Computed values

DFT (r2SCAN) predicts that In-site Zn (Zn_In) (next to 1 P and 3 S) in In5P3S3 (space group Pm) (1 out of 15) has a unit-cell parameter a of 4.062 Å, a b-axis lattice constant of 12.22 Å, a c of 5.861 Å, a ⟨dNN⟩ (dopant site, 4-fold coordination) of 2.379 Å and a volumetric strain based on volume per atom of -1.210 %.

hybrid DFT (HSE06) predicts that O substituting for F (site 1 of 3) in CuZnF5 (space group C2/c) (1 in 20) (remark: not the ground state) has a unit-cell parameter a of 8.363 Å, a b-axis lattice constant of 6.140 Å, a c of 7.294 Å, a ⟨dNN⟩ (dopant site, 3-fold coordination) of 2.057 Å and a volumetric strain based on volume per atom of 0.391 %.

DFT (r2SCAN) predicts that La3Y2Au3 (space group Immm) has a unit-cell parameter a of 3.765 Å, a b-axis lattice constant of 5.401 Å, a c of 22.29 Å, a ρ of 8.686 g/cm^3, a mean nearest-neighbour (NN) spacing of 3.098 Å and a separation of the closest pair of atoms of 2.965 Å.

DFT (PBEsol) predicts that CoAgCu3 (space group R3m) has a unit-cell parameter a of 2.601 Å and a c of 31.62 Å.

r²SCAN+D3(BJ) predicts that S-site Br (Br_S) (site 7 of 8) in HfNbSn2S8 (space group P3m1) (1 out of 24) has a unit-cell parameter a of 3.606 Å, a c of 23.87 Å, a ⟨dNN⟩ (dopant site, 3-fold coordination) of 2.843 Å and a volumetric strain based on volume per atom of 1.355 %.

DFT (r2SCAN) predicts that P-site Sn (Sn_P) in Cd2GeSiP4 (space group I-4) (1 out of 20) has a unit-cell parameter a of 5.760 Å, a c of 10.73 Å, a ⟨dNN⟩ (dopant site, 4-fold coordination) of 2.665 Å and a volumetric strain based on volume per atom of 1.901 %.

DFT (r2SCAN) gives vanadium-site Ti (Ti_V) in scheelite-type lutetium vanadate (space group I4_1/a) (1 out of 4) a unit-cell parameter a of 5.001 Å, a c of 10.95 Å, a ⟨dNN⟩ (dopant site, 4-fold coordination) of 1.833 Å and a volumetric strain based on volume per atom of 0.831 %.

DFT (PBEsol) predicts that Ba-site Lu (Lu_Ba) (10-fold site) in barium iridium trioxide (space group C2/c) (1 out of 6) has a unit-cell parameter a of 5.699 Å, a b-axis lattice constant of 9.796 Å, a c of 14.15 Å, a ⟨dNN⟩ (dopant site, 10-fold coordination) of 2.603 Å and a volumetric strain based on volume per atom of -1.701 %.

DFT (r2SCAN) gives I-site Se (Se_I) in Sr4AuN2I (space group R-3m) (1 out of 4) a unit-cell parameter a of 3.959 Å, a c of 44.67 Å, a ⟨dNN⟩ (dopant site, 6-fold coordination) of 3.241 Å and a volumetric strain based on volume per atom of -1.592 %.

DFT (PBEsol) predicts that ZnGeCS (space group P3m1) has a unit-cell parameter a of 3.396 Å, a c of 5.988 Å, a ρ of 5.054 g/cm^3, a mean nearest-neighbour (NN) spacing of 2.081 Å and a mean interatomic distance between germanium and its 3 nearest neighbouring atoms of 2.025 Å.

DFT (r2SCAN) predicts that Ag substituting for In in InN (space group F-43m) (1 in 16) has a unit-cell parameter a of 5.002 Å, a ⟨dNN⟩ (dopant site, 4-fold coordination) of 2.235 Å and a volumetric strain based on volume per atom of 0.185 %.

hybrid DFT (HSE06) predicts that Cu-site Ag (Ag_Cu) in K2CuP (space group Cmcm) (1 out of 8) has a unit-cell parameter a of 9.882 Å, a b-axis lattice constant of 7.469 Å, a c of 5.829 Å, a ⟨dNN⟩ (dopant site, 2-fold coordination) of 2.420 Å and a volumetric strain based on volume per atom of 1.024 %.

hybrid DFT (HSE06) gives CaN6 (space group Fddd) a unit-cell parameter a of 5.922 Å, a b-axis lattice constant of 11.09 Å and a c of 11.47 Å. As measured, CaN6 (Fddd) has a = 5.954, b = 11.036, c = 11.331 Å (single crystal, single-crystal X-ray diffraction, on the paper's own axes).

hybrid DFT (HSE06) gives O-site N (N_O) (next to 1 W) in tungstic oxide (space group P6_3cm) (1 out of 18) a unit-cell parameter a of 7.386 Å, a c of 7.693 Å, a mean separation between the doped site and its nearest neighbour (NN) of 1.859 Å and a volumetric strain based on volume per atom of 0.917 %.

DFT (r2SCAN) predicts that PdAu6 (space group P4/mmm) has a unit-cell parameter a of 3.995 Å and a c of 8.091 Å.

DFT (PBEsol) predicts that Ti2FeCoSb2 (space group P-4m2) has a unit-cell parameter a of 4.135 Å and a c of 5.835 Å.